{"formula": "antifluorite Mg2Sn", "sg": "Fm-3m", "xc": "r²SCAN+D3", "bulk modulus B [GPa]": 48, "experiment": "bulk modulus = 41.3 GPa (single crystal, from measured single-crystal elastic constants)"}
{"formula": "sphene (calcium titanium silicate)", "sg": "C2/c, No. 15", "xc": "r²SCAN+D4", "bulk modulus B [GPa]": 139, "experiment": "bulk modulus = 131.4 GPa (titanite structure, A2/a, isothermal, high-pressure phase, fit to data above 3.6 GPa, K' fixed at 4, high-pressure X-ray diffraction)"}
{"formula": "gray arsenic", "sg": "R-3m, No. 166", "xc": "vdW-DF-cx", "bulk modulus B [GPa]": 54, "experiment": "bulk modulus = 63.1 GPa (298 K)"}
{"formula": "tellurobismuthite (bismuth telluride)", "xc": "DFT-LDA", "bulk modulus B [GPa]": 41, "experiment": "bulk modulus = 28.1 GPa (powder, equation-of-state fit below 3.2 GPa)"}
{"formula": "O'3-NaNiO2", "sg": "C2/m", "xc": "PBE, Reuss's bound, as under hydrostatic pressure", "bulk modulus B [GPa]": 103, "experiment": "bulk modulus = 119.6 GPa (monoclinic Jahn-Teller distorted layered, 290 K, high-pressure neutron powder diffraction)"}
{"formula": "hausmannite (trimanganese tetraoxide)", "xc": "BLYP, Reuss's bound, as under hydrostatic pressure", "bulk modulus B [GPa]": 96, "experiment": "bulk modulus = 137.4 GPa"}
{"formula": "2H-tin disulfide", "sg": "P-3m1, No. 164", "xc": "HSEsol", "bulk modulus B [GPa]": 24, "experiment": "bulk modulus = 27.9 GPa"}
{"formula": "Cu6Sn5", "sg": "C2/c", "xc": "optB88-vdW", "bulk modulus B [GPa]": 79, "experiment": "bulk modulus = 84.4 GPa (ultrasonic pulse-echo)"}
{"formula": "zircon-type dysprosium vanadate", "xc": "SCAN", "bulk modulus B [GPa]": 149, "experiment": "bulk modulus = 118 GPa (powder, high-pressure X-ray diffraction in boron nitride)"}
{"formula": "alpha-SnSe", "sg": "Pnma", "xc": "PBE0, Reuss's bound, as under hydrostatic pressure", "bulk modulus B [GPa]": 22, "experiment": "bulk modulus = 31 GPa (isothermal)"}
{"formula": "siderite (FeCO3)", "sg": "R-3c", "xc": "revPBE+D3, Reuss's bound, as under hydrostatic pressure", "remark": "D3 may have made this false", "bulk modulus B [GPa]": 109, "experiment": "bulk modulus = 117 GPa"}
{"formula": "Os", "sg": "P63/mmc", "xc": "vdW-DF2", "bulk modulus B [GPa]": 322, "experiment": "bulk modulus = 405.2 GPa (300 K)"}
{"formula": "calcite calcium carbonate", "sg": "R-3c, No. 167", "xc": "r²SCAN+D4", "bulk modulus B [GPa]": 85, "experiment": "bulk modulus = 67 GPa (powder, synchrotron X-ray diffraction to 1.75 GPa)"}
{"formula": "iron orthosilicate olivine", "xc": "HSE06+D3", "remark": "D3 may have made this false", "bulk modulus B [GPa]": 146, "experiment": "bulk modulus = 137.33 GPa (fayalite, 298 K, isothermal)"}
{"formula": "manganese metasilicate clinopyroxene", "xc": "r²SCAN0, Reuss's bound, as under hydrostatic pressure", "bulk modulus B [GPa]": 72, "experiment": "bulk modulus = 102 GPa (clinopyroxene P21/c)"}
{"formula": "α-arsenic tritelluride", "sg": "C2/m, No. 12", "xc": "PBE+D3", "bulk modulus B [GPa]": 34, "experiment": "bulk modulus = 24 GPa (powder, high-pressure X-ray diffraction)"}